{"formula": "Ni2CuZn3", "sg": "P4/mmm, No. 123", "case": "biaxially strained by -2% in the (110) plane", "xc": "PET-OMat-S (machine-learned potential)", "volume [Å³/atom]": 12.1}
{"formula": "Zn4Bi2S", "sg": "P4/mmm", "xc": "LDA", "volume [Å³/atom]": 23.2}
{"formula": "Cs2AgSbBr6", "sg": "P4/mmm", "case": "P4/mmm order with 33% unlike pairs", "xc": "PBEsol", "volume [Å³/atom]": 34.5}
{"formula": "GeSiCSn", "sg": "R3m", "xc": "rev-vdW-DF2", "volume [Å³/atom]": 17.7}
{"formula": "TaSbS5", "sg": "I4mm", "xc": "PBEsol", "remark": "doubtful: it relaxed to a cell whose proportions differ from the given one's by over 8%", "volume [Å³/atom]": 31.9}
{"formula": "Sr3SiSe", "sg": "P3m1, No. 156", "case": "4 GPa", "xc": "PET-OMat-S (machine-learned potential)", "volume [Å³/atom]": 30.7}
{"formula": "Sn2HfGeSi2N8", "sg": "Pm, No. 6", "case": "biaxially strained by -0.8% in the (001) plane", "xc": "PET-OMAD-S (machine-learned potential)", "volume [Å³/atom]": 13.5}
{"formula": "SnGe3Si2N8", "sg": "Pm, No. 6", "case": "biaxially strained by -0.5% in the (001) plane", "xc": "PBE", "volume [Å³/atom]": 12.5}
{"formula": "In5Sc3N8", "sg": "Cmm2, No. 35", "case": "biaxially strained by +1.5% in the (010) plane", "xc": "PBEsol", "volume [Å³/atom]": 15.3}
{"formula": "Pt3PdSi4", "sg": "Pm, No. 6", "case": "biaxially strained by +1.2% in the (100) plane", "xc": "PBEsol", "volume [Å³/atom]": 15.0}
{"formula": "Cd4S3Se", "sg": "Pm", "xc": "r²SCAN", "volume [Å³/atom]": 26.2}
{"formula": "Na3ZnYSe4", "sg": "P-43m, No. 215", "xc": "PET-OMat-S (machine-learned potential)", "volume [Å³/atom]": 28.5}
{"formula": "fcc cobalt", "case": "biaxially strained by +1.2% in the (001) plane", "observed": "unstrained Co (Fm-3m): volume 11.17 Å³/atom (diffraction)", "xc": "r²SCAN", "volume [Å³/atom]": 10.9}
{"formula": "L12 AuAg3", "xc": "r²SCAN", "volume [Å³/atom]": 17.4}
{"formula": "ZnTe", "sg": "P63mc", "observed": "ZnTe (F-43m): volume 28.22 Å³/atom (diffraction)", "xc": "Stillinger-Weber (force field)", "volume [Å³/atom]": 28.4}
{"formula": "TeSe5", "sg": "P1, No. 1", "xc": "PBEsol", "volume [Å³/atom]": 25.3}